Computed values

compound & space group & system & lab value & theory & remark & computed bandgap [eV] \\
\hline
Ba$_4$Cu$_4$Co$_2$O$_4$Se$_3$S & Amm2 & - & - & hybrid DFT (HSE06) & doubtful: the cells may be in different spin or electronic states, so their differences needn't come from the stated change & 1.17 \\
thorium oxide selenide & P4/nmm & - & band gap 1.65 eV (single crystal, single-crystal optical absorption) & hybrid DFT (HSE06) & - & 1.51 \\
Ba$_2$Mg$_2$AsPO & Cmcm & - & - & M06-SX & - & 1.00 \\
calcium lanthanum zirconium oxide CaLa$_2$ZrO$_6$ & P2$_1$/c & (010) surface plane, 9.0 Å film & - & SG4 & - & 3.34 \\
vanadium cadmium iodide VCdI$_4$ & C2/m & - & - & HSE12s & - & 2.69 \\
CuAlSeTe & Cc & - & - & HISS & - & 2.68 \\
intermetallic Yb$_2$Ni$_4$SnPb & P4/mmm & - & - & hybrid DFT (HSE06) & - & 0.00 \\
SrAuBi & F-43m & - & - & HSEsol & - & 0.00 \\
strontium bismuth oxide SrBiO$_3$ & R$\bar{3}$ & (11$\bar{2}$0) surface plane, 6.1 Å film & - & hybrid DFT (HSE06) & - & 2.24 \\
ordered In$_2$Te$_{0.25}$Se$_{0.25}$S$_{0.5}$ & Cm & - & - & PBEsol+D3(BJ) & - & 0.00 \\
intermetallic Ba$_3$Ag$_5$ & Cmcm & - & - & hybrid DFT (HSE06) & - & 0.00 \\
dicesium cerium hexachloride (111) surface & Fm$\bar{3}$m & 12.2 Å film & - & DFT (PBEsol) & - & 1.87 \\
MgScZr & P4/nmm & (100) surface, 8.0 Å film & - & DFT (r2SCAN) & - & 0.00 \\
scandium indium sulfide Sc$_2$InS & R$\bar{3}$m & - & - & hybrid DFT (HSE06) & - & 0.00 \\
Ta2ReS5Se & Cm & - & - & rev-vdW-DF2 & - & 0.00 \\
intermetallic NiCu$_2$Zn$_3$ & P4/mmm & - & - & LDA (VWN) & - & 0.00 \\